We ran DFT-r2SCAN on TiSi2C3 in I-4m2 (under biaxial strain of +2% in the (001) plane) and found that its mean atomic volume is 11.5 Å³/atom. Measurements on CdZn3O4 (alloy, P63mc) find a band gap of 2.46 eV (film, near-band-edge luminescence). We ran PBE0@PBE on CdZn3O4 in Pm and found that its calculated electronic band gap is 2.71 eV.